## SbAlP2 (space group Cm)
PW91 results
remark: doubtful: it includes the strain energy of another functional's geometry
formation energy per atom: -0.13 eV atom⁻¹

## Ta2W4CN5 (space group P3m1)
r²SCAN+rVV10 results
remark: doubtful: it includes the strain energy of another functional's geometry
formation energy per atom: -0.53 eV atom⁻¹

## platinum cobalt silicide (PtCoSi) (space group Pm)
RPBE results
remark: doubtful
formation energy per atom: -0.45 eV atom⁻¹

## SnCd2SeTe2 (space group P-3m1)
DFT-LDA results
formation energy per atom: -0.33 eV atom⁻¹

## HfAu intermetallic (space group Pm-3m)
DFT (PBEsol) results
formation energy per atom: -0.47 eV atom⁻¹

## MoReS2Te2 (space group P3m1)
PET-OMAD-S (machine-learned potential) results
remark: doubtful: it includes the strain energy of another functional's geometry
formation energy per atom: -0.30 eV atom⁻¹

## ordered Cd0.5Zn0.5S (space group R3m)
DFT-LDA results
formation energy per atom: -0.77 eV atom⁻¹

## Hf2SnSiO8 (space group I-4m2)
MACE-MPA-0 (machine-learned potential) results
formation energy per atom: -2.91 eV atom⁻¹

## diiron trioxide (Fe2O3) (space group R-3c)
revTPSS results
remark: doubtful: it includes the strain energy of another functional's geometry
formation energy per atom: -1.18 eV atom⁻¹
measured: Fe2O3 (hematite, R-3c): formation enthalpy = -824.4 kJ/mol (298 K)

## ScSbSeTe2, sheet
PET-OMAD-S (machine-learned potential) results
formation energy per atom: -0.72 eV atom⁻¹

## NiAs-type chromium monoantimonide
DFT (PBE) results
remark: doubtful: a reported test of magnetic order or of stability may not show what is said of it
formation energy per atom: 0.10 eV atom⁻¹
measured: formation enthalpy = -5.999 kJ/mol (powder, 298 K, high-temperature direct synthesis calorimetry)

## CuPb4Se4S4 (space group R3m)
PBE+D3(BJ) results
remark: doubtful: it includes the strain energy of another functional's geometry
formation energy per atom: -0.12 eV atom⁻¹

## NiCu7In4 (space group P-3m1)
PET-OMat-S (machine-learned potential) results
formation energy per atom: 0.04 eV atom⁻¹

## SbScSe2Te (space group R3m)
r²SCAN+D3(BJ)-ATM results
remark: doubtful: it includes the strain energy of another functional's geometry
formation energy per atom: -0.92 eV atom⁻¹

## ruthenium cobalt iridium silicide (Ru2CoIrSi8) (space group R3m)
PET-OMat-S (machine-learned potential) results
formation energy per atom: -0.37 eV atom⁻¹

## Sn3SeTe2 (space group P-3m1)
DFT (PBE) results
remark: doubtful: it includes the strain energy of another functional's geometry
formation energy per atom: -0.32 eV atom⁻¹

## HfSiGe2 (space group P-4m2)
DFT (PBEsol) results
remark: doubtful: it includes the strain energy of another functional's geometry
formation energy per atom: 0.42 eV atom⁻¹

## rubidium cobalt niobium oxide (Rb3Co2Nb3O12) (space group P-62m)
PBE+U results
formation energy per atom: -2.38 eV atom⁻¹

## RuCo2Ni intermetallic (space group P4/mmm)
MACE-MPA-0 (machine-learned potential) results
formation energy per atom: 0.15 eV atom⁻¹

## scandium yttrium nitride (Sc3Y2N5) (space group I4/mmm)
DFT (PBEsol) results
remark: doubtful: it includes the strain energy of another functional's geometry
formation energy per atom: -1.94 eV atom⁻¹

## KSc2AgSe4 (space group P2/m)
DFT (PBE) results
remark: doubtful: it includes the strain energy of another functional's geometry
formation energy per atom: -1.38 eV atom⁻¹

## CoNi3Ge2Si2 (space group Pm)
r2SCAN meta-GGA results
formation energy per atom: -0.34 eV atom⁻¹

## Hf2ZrGeO8 (space group Pmm2)
DFT (PBEsol) results
formation energy per atom: -2.98 eV atom⁻¹

## ordered Sc0.5Ga0.5N (space group R-3m)
PW91 results
formation energy per atom: -0.96 eV atom⁻¹

## titanium tantalum carbide (TiTaC2) (space group R-3m)
DFT (PBEsol) results
formation energy per atom: -0.86 eV atom⁻¹

## Sc3Ru2 (space group P63/m)
r2SCAN meta-GGA results
formation energy per atom: -0.32 eV atom⁻¹

## KNiHf2F11 (space group C2/m)
PBE+U results
formation energy per atom: -3.68 eV atom⁻¹

## molybdenum titanium vanadium nitride (MoTi4V2N7) (space group R3m)
DFT (PBEsol) results
remark: doubtful: it includes the strain energy of another functional's geometry
formation energy per atom: -1.73 eV atom⁻¹

## lithium metathiogermanate (Li2GeS3) (space group Cc)
PET-OMat-S+D3(BJ) (machine-learned potential) results
formation energy per atom: -1.01 eV atom⁻¹

## Fe2Co3Ni3 intermetallic (space group P4mm)
DFT (PBEsol) results
formation energy per atom: -0.04 eV atom⁻¹

## lithium magnesium chloride (Li6MgCl8) (space group Fm-3m)
rSCAN results
remark: doubtful: it includes the strain energy of another functional's geometry
formation energy per atom: -2.09 eV atom⁻¹

## MgCd4S3Se2 (space group Cm)
SevenNet-0 (machine-learned potential) results
formation energy per atom: -0.65 eV atom⁻¹